How well do first-principles methods describe C4H4O5N (P-1)?

### Volume
| source | value | notes |
|---|---|---|
| r2SCAN+rVV10 | 9.11 Å³/atom | calculated |
| measured | 9.84 Å³/atom | 293 K, diffraction |